Computed values

r2SCAN+U+rVV10 run on rhombohedral CCoO3 in R-3c finished: largest atomic moment = 2.64 μB, magnetisation = 0.00 T, lead of parallel spins over the best other order = -7 meV per magnetic atom; vs expt.: saturation magnetisation = 0.0603 T (in the basal plane, spontaneous weak ferromagnetic moment of canted antiferromagnet, not sublattice saturation)
r2SCAN+rVV10 run on monoclinic F5IRbRu in P2_1/m finished: largest atomic moment = 1.29 μB, magnetisation = 0.00 T, lead of parallel spins over the best other order = -21 meV per magnetic atom
r2SCAN meta-GGA run on tetragonal Fe8H in I-4m2 finished: largest atomic moment = 2.85 μB, magnetisation = 2.52 T, size of the spin polarisation at Fermi level = 60 %, lead of parallel spins over the best other order = 168 meV per magnetic atom
r2SCAN meta-GGA run on monoclinic KS8V5 in Cm finished: largest atomic moment = 1.67 μB, magnetisation = 0.09 T, lead of parallel spins over the best other order = -20 meV per magnetic atom
r2SCAN+U+rVV10 run on orthorhombic I2V in Pnnm finished: largest atomic moment = 2.69 μB, magnetisation = 0.37 T, lead of parallel spins over the best other order = 4.4 meV per magnetic atom
r2SCAN+rVV10 run on monoclinic Cl2Cu in P2_1/c finished: largest atomic moment = 0.58 μB, magnetisation = 0.00 T, lead of parallel spins over the best other order = -3 meV per magnetic atom; vs expt.: Cl2Cu (C2/m): ordered moment = 0.5 μB (for Cu, at 2 K, by neutron diffraction, on a powder)
r2SCAN meta-GGA run on orthorhombic ordered Ba0.5Sr0.5Fe2O4 in Cmc2_1 finished: largest atomic moment = 3.49 μB, magnetisation = 0.00 T, lead of parallel spins over the best other order = -451 meV per magnetic atom
r2SCAN meta-GGA run on trigonal ordered Zr1.5Ti1.5PS2 in P3m1 (remark: the magnetic order is undecided) finished: largest atomic moment = 0.26 μB, magnetisation = 0.09 T, size of the spin polarisation at Fermi level = 68 %, lead of parallel spins over the best other order = -0.1 meV per magnetic atom
r2SCAN meta-GGA run on orthorhombic Ce2Cu2LiSi3 in Cmcm finished: largest atomic moment = 0.98 μB, magnetisation = 0.00 T, size of the spin polarisation at Fermi level = 0.0 %, lead of parallel spins over the best other order = -21 meV per magnetic atom
r2SCAN+U run on cubic F6FeK3 in Fm-3m (remark: the magnetic order is undecided) finished: largest atomic moment = 4.09 μB, magnetisation = 0.00 T, lead of parallel spins over the best other order = 0.0 meV per magnetic atom
r2SCAN meta-GGA run on L12 Co3Nb finished: largest atomic moment = 0.85 μB, magnetisation = 0.44 T, size of the spin polarisation at Fermi level = 91 %; vs expt.: Co3Nb (C15, Fd-3m): saturation moment per atom = 0.128 μB
r2SCAN meta-GGA run on LuMnSi2 in Cmcm finished: largest atomic moment = 2.22 μB, magnetisation = 0.39 T, size of the spin polarisation at Fermi level = 2 %, lead of parallel spins over the best other order = 0.0 meV per magnetic atom
r2SCAN+U run on KNaCoO3 in C2/c finished: largest atomic moment = 2.15 μB, magnetisation = 0.00 T, lead of parallel spins over the best other order = -19 meV per magnetic atom
r2SCAN meta-GGA run on orthorhombic CoGeU in Pnma (remark: the magnetic order is undecided) finished: largest atomic moment = 2.02 μB, magnetisation = 0.25 T, size of the spin polarisation at Fermi level = 44 %; vs expt.: saturation moment per atom = 0.017 μB (ordered moment, per U)
r2SCAN meta-GGA run on monoclinic KLuMn2Te4 in Cm finished: largest atomic moment = 4.41 μB, magnetisation = 0.00 T, lead of parallel spins over the best other order = -70.4 meV per magnetic atom
r2SCAN+U+rVV10 run on monoclinic Be2I6Mn in C2/m finished: largest atomic moment = 4.60 μB, magnetisation = 0.00 T, lead of parallel spins over the best other order = -1 meV per magnetic atom